We ran DFT (LDA) on Mn3ZnN (Pm-3m) (remark: not the ground state) and found that its density of states within about 0.2 eV of the Fermi level is 0.875 states/eV per atom, its spin polarisation near the Fermi level is -16.97 % and its largest spin moment on one atom is 1.295 μB. Measurements on it find an ordered moment of 1 μB (cubic, for Mn, 4.2 K, Mn II site).

When Ru3Co2Al5 (P2/m) (+0.5% uniaxial strain parallel to [100]) is calculated with DFT-PBE, the density of states within about 0.2 eV of the Fermi level is 0.635 states/eV per atom, the energy relative to the unstrained cell is 0.225 meV/atom and the uniaxial stress, positive in tension is 1.288 GPa.

When Zr3O (P6_322) is calculated with DFT (LDA), the density of states within about 0.2 eV of the Fermi level is 0.689 states/eV per atom.

When BaMn2P2 (I4/mmm) is calculated with DFT-PBEsol (remark: not the ground state), the density of states within about 0.2 eV of the Fermi level is 0.909 states/eV per atom and the largest spin moment on one atom is 2.365 μB. Measurements on it find an ordered moment of 4.2 μB (ThCr2Si2-type tetragonal, powder, for Mn, neutron diffraction).

We ran LAK on AuAg (P6_3/mmc) (in the AuSn lattice) and found that its density of states within about 0.2 eV of the Fermi level is 0.274 states/eV per atom and its mean Fermi velocity is 9.501 10⁵ m/s.

We ran DFT (LDA) on WZrS4 (P-6m2) (on the lattice of WMoS4) (remark: doubtful) and found that its density of states within about 0.2 eV of the Fermi level is 0.234 states/eV per atom.

We ran DFT-r2SCAN on PbTiTe3 (R3m) and found that its density of states within about 0.2 eV of the Fermi level is 0.488 states/eV per atom.

When GeSi2C2Sn (Imm2) (under biaxial strain of +1.5% in the (010) plane) is calculated with PBE+SOC, the density of states within about 0.2 eV of the Fermi level is 0.260 states/eV per atom.

We ran r2SCAN+rVV10 on MnWB2 (Amm2) and found that its density of states within about 0.2 eV of the Fermi level is 0.323 states/eV per atom, its mean Fermi velocity is 4.473 10⁵ m/s, its spin polarisation near the Fermi level is -4.68 % and its largest spin moment on one atom is 2.547 μB.

We ran DFT-PBE on CoNi4Cu5 (P-6m2) (remark: doubtful) and found that its density of states within about 0.2 eV of the Fermi level is 1.143 states/eV per atom.

We ran DFT-PBE on VNb2GeSi5 (I4mm) (under an applied pressure of 9 GPa) and found that its density of states within about 0.2 eV of the Fermi level is 0.334 states/eV per atom.

When La2NiO4 (I4/mmm) is calculated with DFT-PBEsol, the density of states within about 0.2 eV of the Fermi level is 0.468 states/eV per atom, the spin polarisation near the Fermi level is -68.60 % and the largest spin moment on one atom is 0.592 μB. As measured, La2NiO4 (phase not stated) has an ordered moment of 1.68 μB (for Ni, neutron diffraction).

When L12-ordered Fe3Pt is calculated with DFT-r2SCAN, the density of states within about 0.2 eV of the Fermi level is 0.991 states/eV per atom, the mean Fermi velocity is 2.865 10⁵ m/s, the spin polarisation near the Fermi level is -73.51 % and the largest spin moment on one atom is 3.090 μB. In the lab, it shows an ordered moment of 2.7 μB (for Fe).

We ran DFT-PBEsol on FeCoPt (P3m1) and found that its density of states within about 0.2 eV of the Fermi level is 1.179 states/eV per atom, its mean Fermi velocity is 2.733 10⁵ m/s, its spin polarisation near the Fermi level is -65.31 %, its largest spin moment on one atom is 2.697 μB, its Drude plasma energy (mean over directions) is 6.059 eV and its Drude plasma energy (in the basal plane) is 6.489 eV.

We ran DFT-PBE on Pt2GeSi (Pmc21) (+2% biaxial strain in the (001) plane, other dimensions held) and found that its density of states within about 0.2 eV of the Fermi level is 0.268 states/eV per atom, its energy relative to the unstrained cell is 12.86 meV/atom and its mean in-plane stress, positive in tension is 5.925 GPa.

We ran AM05 on rock-salt YBi (Fm-3m) and found that its density of states within about 0.2 eV of the Fermi level is 0.153 states/eV per atom, its mean Fermi velocity is 7.530 10⁵ m/s, its shear modulus (Hill average) is 34.03 GPa, its Young's modulus (Hill average) is 86.13 GPa, its elastic constant C11 is 149.8 GPa and its elastic constant C12 is 16.89 GPa.

When Sb4P3As (Amm2) (in the In4P3As lattice) is calculated with DFT-PBE, the density of states within about 0.2 eV of the Fermi level is 0.420 states/eV per atom.

When CaF2-type cobalt disilicide (under an applied pressure of 12 GPa) is calculated with SCAN, the density of states within about 0.2 eV of the Fermi level is 0.300 states/eV per atom and the mean Fermi velocity is 8.301 10⁵ m/s.

We ran DFT-PBEsol on Ir2GeSi2 (I4/mmm) (under biaxial strain of +1.5% in the (001) plane) and found that its density of states within about 0.2 eV of the Fermi level is 0.421 states/eV per atom, its energy relative to the unstrained cell is 6.826 meV/atom and its mean in-plane stress, positive in tension is 4.524 GPa.

We ran vdW-DF-cx on Cr3Fe3Sn2 (P-6m2) (-2% uniaxial strain parallel to [0001]) and found that its density of states within about 0.2 eV of the Fermi level is 0.754 states/eV per atom, its spin polarisation near the Fermi level is 17.87 % and its largest spin moment on one atom is 2.115 μB.

We ran DFT-PBE on InSbPAs (Pmm2) (remark: doubtful) and found that its density of states within about 0.2 eV of the Fermi level is 0.258 states/eV per atom and its mean Fermi velocity is 5.977 10⁵ m/s.

When GaAlNP (Pmm2) (under biaxial strain of -0.5% in the (010) plane) is calculated with DFT (LDA) (remark: doubtful), the density of states within about 0.2 eV of the Fermi level is 0.040 states/eV per atom.

When NbHfO4 (Cmmm) is calculated with DFT-PBE, the density of states within about 0.2 eV of the Fermi level is 0.488 states/eV per atom.

When WHfTe4 (P3m1) is calculated with DFT (LDA), the density of states within about 0.2 eV of the Fermi level is 0.347 states/eV per atom.

We ran DFT-PBE on Sr2MnVO6 (Pmm2) (in the Ba2MnVO6 lattice) and found that its density of states within about 0.2 eV of the Fermi level is 0.204 states/eV per atom, its spin polarisation near the Fermi level is 14.56 % and its largest spin moment on one atom is 3.292 μB.

We ran DFT-PBE on BaAl4 (I4/mmm) (under biaxial strain of +3% in the (001) plane) and found that its density of states within about 0.2 eV of the Fermi level is 0.311 states/eV per atom, its energy relative to the unstrained cell is 11.61 meV/atom and its mean in-plane stress, positive in tension is 2.393 GPa.

We ran DFT-PBE on RuCoPtSi6 (I4mm) and found that its density of states within about 0.2 eV of the Fermi level is 0.399 states/eV per atom.

We ran rev-vdW-DF2 on CaHfAs2 (R-3m) (under biaxial strain of -1% in the (0001) plane) and found that its density of states within about 0.2 eV of the Fermi level is 0.144 states/eV per atom, its energy relative to the unstrained cell is 1.941 meV/atom and its mean in-plane stress, positive in tension is -1.409 GPa.

We ran DFT-PBEsol on SnSbF (P-6m2) and found that its density of states within about 0.2 eV of the Fermi level is 0.481 states/eV per atom and its mean Fermi velocity is 6.925 10⁵ m/s.

We ran DFT-PBEsol on hexagonal nickel(II) selenide (P6_3/mmc) (under an applied pressure of 7.5 GPa) and found that its density of states within about 0.2 eV of the Fermi level is 0.591 states/eV per atom and its mean Fermi velocity is 4.373 10⁵ m/s.

We ran DFT-PBEsol on RhCoAl2 (P4/mmm) and found that its density of states within about 0.2 eV of the Fermi level is 0.370 states/eV per atom, its mean Fermi velocity is 3.442 10⁵ m/s, its spin polarisation near the Fermi level is 17.85 % and its largest spin moment on one atom is 0.214 μB.

We ran DFT-PBEsol on an ultrathin sheet of VMo3SeTe7 and found that its density of states within about 0.2 eV of the Fermi level is 0.360 states/eV per atom.